fcc aluminum by GGA-PBE => average DOS within approximately ±0.2 eV of the Fermi level 0.409 states/eV per atom, mean Fermi velocity ⟨v_F⟩ 14.19 10⁵ m/s, Hill-averaged shear modulus G_H 27.86 GPa, polycrystalline Young's modulus (Hill) 74.74 GPa, VRH Poisson's ratio 0.342, polycrystalline longitudinal elastic wave velocity v_l 6.522 km s⁻¹ [measured: shear modulus 27.2 GPa (A1 (fcc), polycrystal), Young's modulus 70 GPa (fcc), Poisson's ratio 0.34, longitudinal speed of sound 6300 m/s (mean value)]
bcc lanthanum by GGA-PBEsol => mean atomic volume 35 Å3/atom [measured: La (Fm-3m): volume 37.13 Å³/atom (diffraction)]
Pt3Ni2Ge2Si3 (space group Cmmm, no. 65), at a pressure of 16 GPa by r2SCAN+rVV10 => average DOS within approximately ±0.2 eV of the Fermi level 0.356 states/eV per atom
OsFe5Pt2 (space group Cmmm, no. 65) by GGA-PBEsol (remark: doubtful: it includes the strain energy of another functional's geometry) => formation energy from the elements 0.0 eV atom⁻¹